First-principles data

At the MACE-MPA-0 (machine-learned potential) level, the (010) face of monoclinic In5P2As2Sb (Cm) (8.6 Å thick film) shows a γ_surf of 0.45 J m⁻².
According to HSE06, O on the F site (2-fold site) in monoclinic In2AlF6 (C2/m) (4.17% O substitution) has a N(E) within ~0.4 eV of E_F of 0.018 states/eV per atom.
At the MS2 level, the (010) face of orthorhombic lead(IV) sulfide (Pnnm) (10.5 Å thick film) shows an electron affinity χ of 3.32 eV.
According to r²SCAN+D3(BJ), monoclinic HfZr4PtS12 (C2/m) has an average volume per atom of 22.1 Å³/atom.
According to r2SCAN, a neutral F vacancy (site 2 of 5) in NaZr2TiF11 (C2/m) (30-atom cell) has a total spin moment per cell of 3 μ_B and a maximum local spin moment of 1.400 μ_B.
According to HISS, the (100) face of orthorhombic SrSnS2 (Pmn21) (8.3 Å thick film) (remark: doubtful: it includes the strain energy of another functional's geometry) has a γ_surf of 0.32 J m⁻².
According to LDA (VWN), a sheet of ZrTiS2Se2 (P2/m) (2 layers) has a N(E) within ~0.2 eV of E_F of 0.123 states/eV per atom.
At the r2SCAN level, neutral N at an interstitial site in tetragonal Sr2Mg2SiGe (P4mm) (calculated in a cell of 24 atoms) shows a maximum atomic displacement in the host lattice of 0.396 Å.
According to PBEsol, tetragonal Ba3Ca (P4/mmm) (remark: doubtful) has an avg. Fermi velocity v_F of 2.175 10⁵ m/s.
According to r2SCAN, Ga on the Sn site in monoclinic Cu2HgSnSSe3 (Cm) (1/4 substitution) has a length of lattice vector a of 8.119 Å, a lattice parameter b of 8.141 Å, a unit-cell parameter c of 6.951 Å, a mean dopant–neighbour distance over the 4 closest atoms of 2.402 Å and a change in average atomic volume of -1.767 %.
At the MACE-MPA-0 (machine-learned potential) level, Mo substituting for Zn in ZnTe (F-43m) (1 in 16) shows a substitution energy of 3.11 eV.
At the HSE06 level, neutral antisite Mg on the Zn sublattice (site 1 of 2) in tetragonal MgZnO2 (P-421m) (calculated in a cell of 32 atoms) shows a theoretical largest eigenvalue gap in the neighborhood of the Fermi level of 3.698 eV and a theoretical HOMO-LUMO energy gap ΔE_HL of 3.698 eV. Experiment gives MgZnO2 (alloy, P63mc) a band gap of 4.5 eV (film).
According to r²SCAN+D3(BJ), a neutral Ag vacancy defect (site 2 of 2) in hexagonal silver iodide (P63mc) (calculated in a cell of 32 atoms) has a mean outward displacement of first-shell atoms from the defect site of -0.100 Å and a maximum atomic displacement in the host lattice of 0.163 Å.
At the PBEsol level, monoclinic Ga3Al2N2Sb3 (Cm) shows a N(E) within ~0.4 eV of E_F of 0.175 states/eV per atom.
At the r2SCAN level, Bi on the Si site in tetragonal Ag2ZnSiTe4 (I-4) (1/5 substitution) shows a theoretical largest eigenvalue gap in the neighborhood of the Fermi level of 0.785 eV and a theoretical HOMO-LUMO energy gap ΔE_HL of 0.149 eV.
According to HSE06, the (110) face of tetragonal ScHfN2 (P4/mmm) (4.5 Å thick film) (remark: doubtful: it includes the strain energy of another functional's geometry) has a γ_surf of 1.61 J m⁻².
At the revM06 level, neutral antisite As on the Be sublattice in tetragonal SrBeAsH (P4/nmm) (calculated in a cell of 32 atoms) (remark: doubtful) shows a total spin moment per cell of 0.000 μ_B and a maximum local spin moment of 0.000 μ_B.
According to SCAN+rVV10, cubic TiRhAs (F-43m) (remark: doubtful: it includes the strain energy of another functional's geometry) has a formation energy per atom of -1.07 eV/atom.
According to GW (G0W0 from r²SCAN), trigonal Ag2TeI6 (P-31m) has a theoretical band gap of 2.36 eV.
According to PBEsol, a neutral P vacancy (site 2 of 2) in Ga7P6As (R3) (28-atom cell) has a theoretical largest eigenvalue gap in the neighborhood of the Fermi level of 0.819 eV and a theoretical HOMO-LUMO energy gap ΔE_HL of 0.000 eV.
At the EAM (force field) level, the (100) face of tetragonal Pd3Au (I4/mmm) (3.9 Å thick film) shows a γ_surf of 1.50 J m⁻².
According to HSE06+D3, a freestanding sheet of monoclinic Sn3GeSSe7 (Cm) (2 layers thick) (remark: doubtful) has an electron affinity χ of 5.19 eV.
At the HSE06 level, Ni on the Pt site in orthorhombic NbPt2 (Immm) (1/18 substitution) shows a N(E) within ~0.4 eV of E_F of 0.447 states/eV per atom.
According to PBEsol, monoclinic Pd5Au2Zn2 (C2/m) has a formation energy per atom of -0.30 eV/atom.